{"formula": "Ti4CrC2N3", "sg": "R3m", "case": "F substituting for N (site 1 of 3), 1 in 12", "xc": "GGA-PBEsol", "remark": "doubtful", "net spin moment of the cell [μB]": 6.501}
{"formula": "hexagonal Mg6ZnAl", "sg": "P-6m2", "case": "substitutional Hg impurity at the Al site, 1 in 6", "xc": "HSE", "density of states within about 0.4 eV of the Fermi level [states/eV per atom]": 0.307}
{"formula": "AgInHfS3", "sg": "Cmcm", "xc": "MACE-MPA-0 (machine-learned potential)", "volume [Å³ per atom]": 23.7}
{"formula": "trigonal Pd2AuAgSn4", "sg": "P-3m1", "case": "neutral Au-site vacancy, 32-atom cell, from the pure elements", "xc": "r2SCAN+SOC", "remark": "doubtful: it includes the strain energy of another functional's geometry", "formation energy [eV]": 1.10}
{"formula": "monoclinic HfSnPt2Se8", "sg": "P2/m", "case": "substitutional vanadium impurity at the Hf site, 1 in 4", "xc": "r2SCAN+D3(BJ)", "remark": "doubtful: the moment doesn't fit the electron count, so bands are partly filled on this k-mesh", "net spin moment of the cell [μB]": 1.262, "largest spin moment on one atom [μB]": 1.815}
{"formula": "tetragonal ScNb2Si2(100) surface", "sg": "P4/mbm", "case": "10.3 Å film", "xc": "HSE", "density of states within about 0.2 eV of the Fermi level [states/eV per atom]": 0.532}
{"formula": "HfPd2In", "sg": "P4/mmm", "xc": "PET-MAD-S 1.6 (machine-learned potential)", "formation energy [eV per atom]": -0.68}
{"formula": "trigonal Y3IrRhPtZn3", "sg": "P3", "xc": "HISS", "density of states within about 0.4 eV of the Fermi level [states/eV per atom]": 0.441}
{"formula": "trigonal PdNi2InSb(11-20) surface", "sg": "P3m1", "case": "6.3 Å film", "xc": "HSE12s", "remark": "doubtful: it includes the strain energy of another functional's geometry", "surface energy [J/m²]": 1.11}
{"formula": "rhombohedral BaSrIrGa(11-20) surface", "sg": "R3m", "case": "4.3 Å film", "xc": "GGA-PBEsol", "remark": "doubtful", "density of states within about 0.2 eV of the Fermi level [states/eV per atom]": 0.682}
{"formula": "rhombohedral ordered Hf0.5Zr0.25Ti0.25N", "sg": "R-3m", "case": "substitutional W impurity at the Hf site, 1 in 8", "xc": "HSE", "substitution energy [eV]": 3.74}
{"formula": "monoclinic LiCoPO4", "sg": "C2/c", "case": "neutral Co-on-Li antisite defect, 42-atom cell", "xc": "GGA-PBEsol", "calculated widest gap near the Fermi level [eV]": 0.644, "calculated gap between filled and empty levels [eV]": 0.000, "measured": "undoped LiCoPO4 (Pnma): optical gap = 4.6 eV (powder, main absorption edge in diffuse reflectance)"}